Computed values

Q: What does GGA-PBEsol give for Ta₄Au (I4/m)?
A: The elastic stiffness constant C33 is 266.6 GPa, the elastic stiffness constant C44 is 80.42 GPa, the ν_VRH is 0.357, the longitudinal wave velocity of the polycrystalline aggregate is 4.129 km s⁻¹, the shear sound speed (polycrystalline) is 1.946 km s⁻¹ and the θ_D from elastic constants is 251.0 K.

Q: What does DD-r2SCANH give for C18H16Cl2N4Pd (P-1) (at 0.5 GPa)?
A: The calculated energy gap is 5.60 eV.

Task: estimate the BEEF-vdW result for C₈H₆N₂O₂Se₄ (P1̄).
Answer: cell volume per atom 15.2 Å3/atom

Task: estimate the BLYP result for Cu₂Au₆In (Immm) (remark: doubtful: it includes the strain energy of another functional's geometry).
Answer: heat of formation 0.04 eV per atom

Q: What does PET-MAD-S 1.6 (machine-learned potential) give for Ag₃LaAs₂ (P3̄m1)?
A: The elastic stiffness constant C44 is 19.90 GPa, the ν_VRH is 0.373, the longitudinal wave velocity of the polycrystalline aggregate is 3.563 km s⁻¹, the shear sound speed (polycrystalline) is 1.602 km s⁻¹ and the θ_D from elastic constants is 194.8 K.

Task: estimate the vdW-DF3-opt1 result for Cs₃KPd₂H₄ (Amm2).
Answer: cell volume per atom 24.0 Å3/atom

Q: What does GGA-PBEsol give for Mn₇CuN₂ (P4/mmm) (remark: doubtful)?
A: The net magnetic moment μ is 0.50 μB per atom.

Q: What does GGA-PBEsol give for AuNiIn₂ (P3m1)?
A: The heat of formation is 0.09 eV per atom.

Experimentally, WSe2 (P63/mmc) at ambient pressure has a volume of 20.26 Å³/atom (diffraction).
Task: estimate the DFT-LDA result for WSe₂ (P6̄m2) (under an applied pressure of 4 GPa).
Answer: cell volume per atom 20.0 Å3/atom

Task: estimate the TM result for MgLa₂TiO₆ (R3̄) (remark: doubtful).
Answer: electron effective mass m* 2.21 m0

Q: What does SCAN+rVV10 give for TeAs2 (P-3m1) (-0.75% uniaxial strain along [1-100])?
A: The strain energy per atom is 0.409 meV per atom and the uniaxial stress σ (positive in tension) is -0.678 GPa.

Q: What does r²SCAN give for Cr₂MoVN₄ (P6̄m2) (9% unlike-species pairs, P6̄m2 ordering)?
A: The mass per unit volume is 7.341 g/cm3, the mean nearest-neighbor separation is 2.055 Å, the length of lattice vector a is 2.759 Å and the c lattice constant is 21.07 Å.